Calculations on ZnSn₄Te₅ [R3̄m] with DFT (PBEsol) yield an atomic volume of 29.3 Å³ per atom. With PET-OMat-S (machine-learned potential), we obtain for In6GaAlN8 [P3m1] (+2.4% biaxial strain in the (0001) plane, other dimensions held) a strain energy of 15.97 meV atom⁻¹ and a mean biaxial stress (tension positive) of 6.839 GPa. In the lab, SiO2 (P3121) shows a volume of 12.56 Å³/atom (diffraction). With PET-OMAD-S (machine-learned potential), we obtain for SiO₂ [P2₁2₁2₁] an atomic volume of 14.9 Å³ per atom. With MACE-MPA-0 (machine-learned potential), we obtain for Sn₃As₂Se₆ [P3̄1m] a polycrystalline shear modulus in the Voigt-Reuss-Hill approximation of 11.92 GPa, a Hill-averaged Young's modulus of 32.62 GPa, an elastic constant C11 of 48.59 GPa, an elastic constant C12 of 39.21 GPa, an elastic constant C13 of 31.49 GPa and an elastic constant C33 of 73.82 GPa. Calculations on CO₂ [P4₂/mnm] (pressurized to 4 GPa) with r2SCAN+D3(BJ) yield a computed bandgap energy of 7.37 eV. With DFT (PBEsol), we obtain for TaO [I4̄m2] (with the lattice vectors of VO) a computed bandgap energy of 0.00 eV. Calculations on Au₄Pd₃Ti₂ [C2/m] with PET-MAD-S 1.6 (machine-learned potential) (remark: without LO-TO splitting) yield a highest optical phonon frequency at Γ of 213 cm⁻¹. With PET-OMat-S (machine-learned potential), we obtain for Zn₂KCsAs₂ [P3̄m1] an atomic volume of 29.7 Å³ per atom. Calculations on BiYNa₂Te₄ [P2/m] with hybrid DFT (HSE06) yield an enthalpy of formation of -1.08 eV atom⁻¹. Calculations on GeBi₄STe₆ [P3̄m1] with v2-sregTM yield a computed Eg^dir of 0.544 eV. With rMS-RPBEl, we obtain for Al₄NiPtAgCo [Pmmm] (remark: doubtful: it includes the strain energy of another functional's geometry) an enthalpy of formation of -0.60 eV atom⁻¹. Calculations on AsTe₂ [R3̄m] with HSE06+D3(BJ) yield a density of states within about 0.2 eV of the Fermi energy of 0.575 states/eV per atom. Calculations on Zr3TiO8 [P-43m] (+2.4% biaxial strain in the (001) plane) with hybrid DFT (HSE06) yield a computed Eg^dir of 5.099 eV, a strain energy of 15.66 meV atom⁻¹ and a mean biaxial stress (tension positive) of 9.671 GPa. With hybrid DFT (HSE06), we obtain for In₂Ni₂Eu [C2/m] (remark: without LO-TO splitting) a highest optical phonon frequency at Γ of 216 cm⁻¹. Calculations on Ga₃Rh₂Fe [P4/mmm] with SCAN yield a density of states within about 0.2 eV of the Fermi energy of 0.267 states/eV per atom. Calculations on Si₂H₂Cl₄ [P2₁/c] with DFT (LDA) yield a computed bandgap energy of 4.30 eV. Calculations on Cs₃O₄F [I4/mmm] (pressurized to 2 GPa) with DFT (r2SCAN) yield an atomic volume of 22.4 Å³ per atom. With DFT (r2SCAN), we obtain for Zr₂K₂O₅ [C2/m] a median photon energy hν for optical transitions of 8.925 eV. Calculations on BiBa₃O [Pm3̄m] (biaxial ε∥ = -1%, (111) plane) with PET-OMat-S (machine-learned potential) yield a strain energy of 1.430 meV atom⁻¹ and a mean biaxial stress (tension positive) of -0.688 GPa. With N12, we obtain for FeIr₄ [R3̄m] a computed bandgap energy of 0.00 eV. Calculations on Ag₃AuSr₄ [Pmm2] with DFT (PBEsol) (remark: doubtful: it relaxed to a cell whose proportions differ from the given one's by over 8%) yield a bulk modulus of 35 GPa. Calculations on Nb₃TaGa₄O₁₆ [C2] (-3.6% uniaxial deformation along [001]) with evGW0@r2SCAN yield a computed Eg^dir of 5.223 eV. With HSE12s, we obtain for Ga₄Pd₂Sc [R3̄m] (ε = +2% along [112̄0], all other strain components zero) a density of states within about 0.2 eV of the Fermi energy of 0.293 states/eV per atom, a strain energy of 3.434 meV atom⁻¹ and a uniaxial stress (tension positive) of 3.211 GPa. Calculations on AgCaSb [Pnma] (biaxial ε∥ = +1.5%, (001) plane) with PET-OMAD-S (machine-learned potential) yield a strain energy of 2.565 meV atom⁻¹ and a mean biaxial stress (tension positive) of 1.103 GPa.